DFT results

Within LDA, ordered Zr0.25Ti0.75Se2 [R-3m] is found to have a formation enthalpy of -1.17 eV/atom.
Within HSE06, K2Li2SnTe4 [Fmm2] (ε_biax = +3.6% in the (001) plane) is found to have a calculated VBM–CBM gap of 1.87 eV.
YInTe2 [R-3m] was studied in SOGGA, where its lowest zone-centre optic mode frequency (negative when imaginary) equals 62.79 1/cm.
pyrite-type SiP2 was studied in r2SCAN-L, where its V/N equals 15.6 Å³/atom. As measured, it has a volume of 15.28 Å³/atom (diffraction).
Within PET-OMAD-S (machine-learned potential), GaAl4As3N2 [R3m] is found to have a lowest zone-centre optic mode frequency (negative when imaginary) of 50.62 1/cm.
Within optB88-vdW, SiGe2 [Imm2] is found to have a formation enthalpy of 0.03 eV/atom.
Within LDA, Tl3InH4S4 [P1] is found to have a calculated VBM–CBM gap of 0.50 eV.
Within r2SCAN, PdPt2Bi2 [R-3m] (remark: without LO-TO splitting) is found to have a highest phonon wavenumber at q = 0 (without LO–TO splitting) of 157 1/cm.